14H-SiC [P3m1], +1.5% biaxial strain in the (10-10) plane by GFN1-xTB (tight binding) → CBM effective mass 0.65 m_e [experiment: unstrained SiC (6H, P63mc): electron mass = 0.69 m_e]
ZnCdGe4O10 [Amm2, no. 38], biaxially strained by -2.4% in the (001) plane, cell otherwise fixed by DFT (PBEsol) → theoretical smallest valence-to-conduction band gap at the same k-point 1.659 eV
WP2 [Cmc21, no. 36] by DFT (PBEsol) → atomic volume 14.5 A^3/atom [experiment: volume = 14.64 Å³/atom (diffraction)]
TaBiO4 [Cmmm, no. 65] by SevenNet-l3i5 (machine-learned potential) → lowest q = 0 optical phonon frequency ν_opt (minus sign if imaginary) -79.78 cm^-1
c-Na3SbS4, +1% [111] uniaxial strain by DFT (PBEsol) → atomic volume 22.4 A^3/atom [experiment: unstrained Na3SbS4 (P-421c): volume = 23.39 Å³/atom (diffraction)]
Ru2Ni5Ge2Si2 [P3m1] by DFT (PBEsol) → average DOS within approximately ±0.4 eV of the Fermi level 0.620 states/eV per atom
SnSb2Te4, sheet, +3% biaxial strain in its plane by DFT (r2SCAN) → electron affinity χ 4.65 eV
Zn2AsBr [R3m, no. 160], +0.75% [11-20] uniaxial strain by DFT-LDA → mean strain normal to the load axis -0.264 %
Ga2Fe3InO9 [Cmcm, no. 63] by PBE+U → net magnetization 0.00 μB per atom
carobbiite (KF), ε = +2% along [001], all other strain components zero by PBE+D3(BJ) → strain energy 1.522 meV atom⁻¹, longitudinal stress in uniaxial tension (+) or compression (−) 1.223 GPa
HgMg5O6 [Cmmm, no. 65] by MACE-MPA-0 (machine-learned potential) → bulk elastic modulus 138 GPa
GeSi5 [P3m1, no. 156], under an applied pressure of 3 GPa by DFT (PBEsol) (remark: without LO-TO splitting) → highest-frequency Γ mode without LO–TO splitting 515 cm^-1